Computed values

- La2Mo4O15 (No. 14), +1% biaxial strain in the (001) plane: r²SCAN unit-cell edge length a 9.164 angstrom, lattice constant b 12.94 angstrom, c-axis length 13.97 angstrom, ρ 4.776 g/cm3, average nearest-neighbor distance ⟨d_NN⟩ 1.820 angstrom, minimum first-shell distance around Mo 1.712 angstrom; vs experiment: La2Mo4O15 (P21/c): a = 9.036 Å (X-ray and neutron powder diffraction, on the paper's own axes)